Calculated properties

## YScInN3, (010) film, film thickness ~7 Å, plane indexed on the ordered lattice
PBE results
unit-cell parameter a: 3.345 Å
lattice constant b: 9.937 Å
average distance from each atom to its closest neighbor: 2.297 Å
distance between the outermost atomic planes: 4.725 Å

## trigonal In2GaTe2Se [P3m1, #156]
PBEsol results
unit-cell parameter a: 4.219 Å
lattice constant c: 10.19 Å
crystallographic density D_x: 6.700 g/cm3
average distance from each atom to its closest neighbor: 2.935 Å
minimum nearest-neighbour distance: 2.854 Å

## ferroelectric LiNbO3 [R3c]
PBE results
unit-cell parameter a: 5.190 Å
lattice constant c: 14.02 Å
measured: a = 5.148, c = 13.863 Å (single crystal, congruent composition)

## Y2C2IBr [Cm]
PBE+D3(BJ) results
unit-cell parameter a: 7.055 Å
lattice constant b: 3.800 Å
lattice constant c: 10.08 Å
crystallographic density D_x: 5.036 g/cm3
average distance from each atom to its closest neighbor: 2.207 Å
cell angle beta (conventional cell): 94.36 degrees

## triclinic TlGa3Ge4Te4 [P1, #1], Sn on the Ga site (site 2 of 3), sublattice concentration 1/6
PBE+D3(BJ) results
unit-cell parameter a: 4.152 Å
lattice constant b: 7.193 Å
lattice constant c: 11.94 Å
mean dopant-site bond length (CN = 4): 2.801 Å
volume change per atom: 1.862 %

## SnSi3C4 [P-43m], Al substituting for Sn, 1 in 8
r2SCAN results
unit-cell parameter a: 4.512 Å
mean dopant-site bond length (CN = 4): 1.992 Å
volume change per atom: -0.885 %

## hexagonal NbWS4 [P-6m2, #187], Sb on the S site (next to 3 Nb), doped with 6.25% antimony
PBE+D3(BJ) results
unit-cell parameter a: 3.192 Å
lattice constant c: 12.46 Å
mean dopant-site bond length (CN = 3): 2.926 Å
volume change per atom: 1.878 %

## tetragonal ordered Ba0.5Ca0.5SnO3 [P4/mmm, #123]
LDA results
unit-cell parameter a: 4.039 Å
lattice constant c: 8.067 Å
crystallographic density D_x: 6.444 g/cm3
average distance from each atom to its closest neighbor: 2.173 Å
mean separation ⟨d⟩ between calcium and its 12 closest neighbors: 2.814 Å

## triclinic Al6InGeP6As2 [P1, #1], widely separated impurity pair
PBE results
unit-cell parameter a: 7.966 Å
lattice constant b: 8.009 Å
lattice constant c: 11.87 Å
shortest Ge–Ge distance: 6.771 Å

## monoclinic AsPS3 [P2_1/c, #14]
PBE+D3(BJ) results
unit-cell parameter a: 4.140 Å
lattice constant b: 9.397 Å
lattice constant c: 11.80 Å
crystallographic density D_x: 3.094 g/cm3
average distance from each atom to its closest neighbor: 2.169 Å
cell angle beta (conventional cell): 109.1 degrees

## trigonal Ga2AlAsSb2 [P3m1, #156]
PBE results
unit-cell parameter a: 4.299 Å
lattice constant c: 10.49 Å
crystallographic density D_x: 4.795 g/cm3
average distance from each atom to its closest neighbor: 2.588 Å
minimum nearest-neighbour distance: 2.484 Å

## triclinic ordered K1.5Na1.5BS3 [P-1, #2]
PBEsol results
unit-cell parameter a: 6.847 Å
lattice constant b: 7.032 Å
lattice constant c: 8.698 Å

## ε-InSe [P-6m2, #187], Ge on the In site (site 2 of 2), biaxial ε_∥ = +1.5% on (0001), doping level 1/16
PBE+D3(BJ) results
unit-cell parameter a: 4.085 Å
lattice constant c: 16.28 Å
mean dopant-site bond length (CN = 4): 2.620 Å
volume change per atom: -0.493 %

## monoclinic HfSi3O8 [C2, #5]
PBE results
unit-cell parameter a: 7.541 Å
lattice constant b: 7.671 Å
lattice constant c: 7.601 Å
crystallographic density D_x: 2.951 g/cm3
average distance from each atom to its closest neighbor: 1.653 Å
cell angle beta (conventional cell): 90.02 degrees

## tetragonal γ-LiAlO2
PBE results
unit-cell parameter a: 5.229 Å
lattice constant c: 6.303 Å
measured: a = 5.169, c = 6.267 Å (γ)

## tetragonal SrCu2Sb2 [P4/nmm, #129]
PBEsol results
unit-cell parameter a: 4.520 Å
lattice constant c: 10.66 Å
measured: a = 4.516, c = 10.901 Å (CaBe2Ge2-type tetragonal, 300 K, powder XRD)

## trigonal Cd2HgF6 [P-3m1, #164], Cu on the Cd site, sublattice concentration 1/8
r2SCAN results
unit-cell parameter a: 3.894 Å
lattice constant c: 9.234 Å
mean dopant-site bond length (CN = 8): 2.287 Å
volume change per atom: -0.508 %

## orthorhombic Mg2ZnO3 [Pmmm, #47]
PBEsol results
unit-cell parameter a: 2.996 Å
lattice constant b: 4.229 Å
lattice constant c: 8.978 Å

## RuWO5 [Pmma], Ta substituting for W, 1 in 4
r2SCAN results
unit-cell parameter a: 6.906 Å
lattice constant b: 3.741 Å
lattice constant c: 6.236 Å
mean dopant-site bond length (CN = 5): 1.950 Å
volume change per atom: 0.667 %

## monoclinic Bi3SbTe6 [Cm, #8]
PBE+D3(BJ) results
unit-cell parameter a: 7.552 Å
lattice constant b: 4.360 Å
lattice constant c: 20.21 Å

## C, substitutional B dopant in a sheet, sublattice concentration 1/32
PBEsol results
unit-cell parameter a: 2.473 Å
distance between the outermost atomic planes: 0.000 Å
mean dopant-site bond length (CN = 3): 1.492 Å
relative change in area per atom: 1.028 %

## monoclinic ordered Ge0.5Si0.5O2 [C2, #5], N on the O site (site 2 of 5), sublattice concentration 1/24
PBEsol results
unit-cell parameter a: 8.918 Å
lattice constant b: 5.059 Å
lattice constant c: 8.427 Å
mean dopant-site bond length (CN = 2): 1.701 Å
volume change per atom: 0.412 %

## trigonal TaMoSe2Te2 [P3m1, #156], I on the Te site (next to 3 Ta), sublattice concentration 1/8
r2SCAN+D3(BJ) results
unit-cell parameter a: 3.492 Å
lattice constant c: 13.55 Å
volume change per atom: 0.167 %

## triclinic Ge11Si3 [P1, #1], In on the Ge site (site 6 of 11), sublattice concentration 1/22
r2SCAN results
unit-cell parameter a: 3.966 Å
lattice constant b: 6.919 Å
lattice constant c: 12.05 Å
mean dopant-site bond length (CN = 4): 2.590 Å
volume change per atom: 1.632 %